First-principles data

YNbO4 (space group P2/c) | GW (G0W0@r²SCAN) | theoretical minimum direct band gap: 5.548 eV [observed: YNbO4 (C2/c): band gap = 4.1 eV (powder, absorption edge and luminescence excitation)]